Calculated properties

Ge1 Si9 in Cm (-1% uniaxial strain along [010]) was studied in GFN1-xTB (tight binding), where its volume per atom equals 22.1 Å^3/atom.

Within rev-vdW-DF2, TaMoTe4 in Pm is found to have a volume per atom of 25.8 Å^3/atom.

C15 HfZn2 in Fd-3m was studied in DFT-PBEsol, where its volume per atom equals 15.8 Å^3/atom. As measured, HfZn2 (Fd-3m) has a volume of 16.34 Å³/atom (diffraction).

Within DFT-PBE, Al6 Fe6 Ho1 in Immm is found to have a volume per atom of 14.0 Å^3/atom.

Within DFT-PBEsol, Ti2SiGeO8 in Immm (+0.5% biaxial strain in the (001) plane) is found to have a volume per atom of 9.6 Å^3/atom.

Within DFT-PBEsol, cubic perovskite BTO (at 4.5 GPa) is found to have a volume per atom of 12.3 Å^3/atom. Experiment gives BaTiO3 (Pm-3m) at ambient pressure a volume of 13.14 Å³/atom (298 K, diffraction).

Within DFT-r2SCAN, wurtzite indium(III) arsenide in P6_3mc (-0.5% biaxial strain in the (0001) plane) is found to have a volume per atom of 28.3 Å^3/atom. In experiments on unstrained InAs (F-43m), the volume is 27.79 Å³/atom (diffraction).

Within DFT (LDA), Hg1 Se2 Zn1 in R3m is found to have a volume per atom of 24.8 Å^3/atom.

TaVCrC in P-3m1 (at 12 GPa) was studied in DFT (LDA), where its volume per atom equals 11.3 Å^3/atom.

lead metastannate in P4/mbm was studied in DFT-PBE, where its volume per atom equals 14.0 Å^3/atom. In experiments on PbSnO3 (Fd-3m), the volume is 15.39 Å³/atom (diffraction).

Within PET-OMAD-S (machine-learned potential), Al3 Ga1 N4 in P-43m is found to have a volume per atom of 10.7 Å^3/atom.

hexagonal close-packed zinc was studied in vdW-DF-C09, where its volume per atom equals 13.3 Å^3/atom. As measured, it has a volume of 15.21 Å³/atom (diffraction).

TmCu5Co4Sn4 in I4/mcm was studied in DFT-PBE, where its volume per atom equals 15.8 Å^3/atom.

In2 Zn1 in I4/mcm was studied in AM05, where its volume per atom equals 21.6 Å^3/atom.

GaAlO3 in R3c (+1% biaxial strain in the (0001) plane) was studied in DFT (LDA), where its volume per atom equals 9.0 Å^3/atom.

Within DFT-PBE, PtBi2 in P31m is found to have a volume per atom of 27.1 Å^3/atom. Experimentally, PtBi2 (Pa-3) has a volume of 25.09 Å³/atom (diffraction).

Within MACE-MPA-0 (machine-learned potential), cadmium metastannate in R32 (+3% biaxial strain in the (11-20) plane) is found to have a volume per atom of 13.8 Å^3/atom.

Within DFT-PBE, Zr2GeO6 in P-3m1 is found to have a volume per atom of 10.6 Å^3/atom.

Au3 In1 O2 in Pmma was studied in MACE-MPA-0 (machine-learned potential), where its volume per atom equals 19.1 Å^3/atom.

Within SevenNet-l3i5 (machine-learned potential), InGaAl2As2Sb2 in Pm (+2.4% biaxial strain in the (001) plane) is found to have a volume per atom of 29.2 Å^3/atom.

Within SevenNet-0 (machine-learned potential), Li2 Nb1 O6 Ta1 in R3 (-2% biaxial strain in the (0001) plane) is found to have a volume per atom of 10.7 Å^3/atom.

Within rigid-ion Morse (force field), Co1 Mg1 O2 in Cm (+1% biaxial strain in the (100) plane) is found to have a volume per atom of 12.1 Å^3/atom.

Ba3SrTa2O9 in P-3m1 (-2% biaxial strain in the (11-20) plane) was studied in DFT-PBEsol, where its volume per atom equals 15.1 Å^3/atom. In the lab, unstrained Ba3SrTa2O9 (P63/mmc) shows a volume of 16.34 Å³/atom (diffraction).

Within vdW-DF-cx, K2 Nb1 O6 Ta1 in P4/mmm (at 4 GPa) is found to have a volume per atom of 12.5 Å^3/atom.